Simulation summary

| crystal | space group | method | remark | result | lab value |
|---|---|---|---|---|---|
| Eu3P3N7 | P2/c | HSE06 | - | theoretical least direct gap 2.36 eV | - |
| AgSbS2 | P21/m | HSE06 | - | theoretical least direct gap 1.70 eV; theoretical band gap with spin-orbit coupling 1.42 eV; theoretical least direct gap with spin-orbit coupling 1.67 eV | AgSbS2 (miargyrite, monoclinic, Cc): band gap = 1.72 eV (powder, diffuse reflectance spectroscopy); AgSbS2 (phase not stated): band gap = 1.73 eV |
| Ag$_2$BaCuF$_8$ | I$\bar{4}$ | HSE06 | - | theoretical least direct gap 0.89 eV | - |
| CaNiO$_8$P$_2$Sr | P$\bar{1}$ | HSE06 | - | theoretical least direct gap 4.97 eV | - |
| C9H12BNO4 | P21 | HSE06 | - | theoretical least direct gap 4.83 eV; theoretical band gap with spin-orbit coupling 4.75 eV | - |
| Cs$_2$O$_7$P$_2$Rb$_2$ | C2/m | r²SCAN | - | theoretical least direct gap 5.20 eV | - |
| Cl$_6$CuNaZr | P$\bar{3}$1c | HSE06 | - | theoretical least direct gap 2.72 eV; theoretical band gap with spin-orbit coupling 2.68 eV | - |
| CsF$_6$Pu$_2$ | C2/m | HSE06 | - | theoretical least direct gap 0.47 eV | - |
| F$_6$Li$_2$NaV | R3 | HSE06 | - | theoretical least direct gap 3.75 eV | - |
| C$_{13}$H$_{11}$CuN$_3$O$_6$ | P$\bar{1}$ | HSE06 | - | theoretical least direct gap 3.66 eV | - |
| DyCo(CN)$_6$·4H$_2$O | Cmcm | HSE06 | 4f levels left out | theoretical least direct gap 6.82 eV | - |
| C8H10BaN2O7 | C2/c | HSE06 | - | theoretical least direct gap 5.68 eV; theoretical band gap with spin-orbit coupling 5.40 eV | - |
| Ca$_3$Li$_2$NpO$_6$ | C2/m | HSE06 | - | theoretical least direct gap 3.74 eV | - |
| HgB2F6 | C2/c | r²SCAN+rVV10 | - | theoretical least direct gap 3.45 eV; theoretical band gap with spin-orbit coupling 3.35 eV | - |
| C$_{28}$H$_{36}$O$_2$S$_4$Si$_2$ | P$\bar{1}$ | HSE06 | - | theoretical least direct gap 0.67 eV; theoretical band gap with spin-orbit coupling 0.68 eV | - |
| LiZnVO4 | Imma | HSE06 | - | theoretical least direct gap 4.30 eV; theoretical band gap with spin-orbit coupling 4.26 eV | - |
| EuFKO$_4$S | P$\bar{1}$ | HSE06 | - | theoretical least direct gap 3.15 eV | - |
| cesium dodecachloro-closo-dodecaborate (Cs$_2$B$_{12}$Cl$_{12}$) | R$\bar{3}$ | HSE06 | - | theoretical least direct gap 4.43 eV; theoretical band gap with spin-orbit coupling 4.42 eV | - |
| I$_6$RbSbV | P312 | HSE06 | - | theoretical least direct gap 2.84 eV; theoretical band gap with spin-orbit coupling 2.50 eV | - |
| MnO$_3$Zr | R3c | HSE06 | - | theoretical least direct gap 4.60 eV | - |
| BaCl$_8$PbSr$_2$ | Pmmm | HSE06 | - | theoretical least direct gap 5.43 eV; theoretical band gap with spin-orbit coupling 4.55 eV; theoretical least direct gap with spin-orbit coupling 4.65 eV | - |
| Mg$_2$Na$_3$O$_6$Rh | C2/m | HSE06 | - | theoretical least direct gap 1.54 eV | - |
| CrNa$_4$O$_5$ | I4 | HSE06 | - | theoretical least direct gap 2.63 eV; theoretical band gap with spin-orbit coupling 2.58 eV | - |
| C$_{22}$H$_{25}$NO$_5$S | P1 | HSE06 | - | theoretical least direct gap 4.70 eV; theoretical band gap with spin-orbit coupling 4.70 eV | - |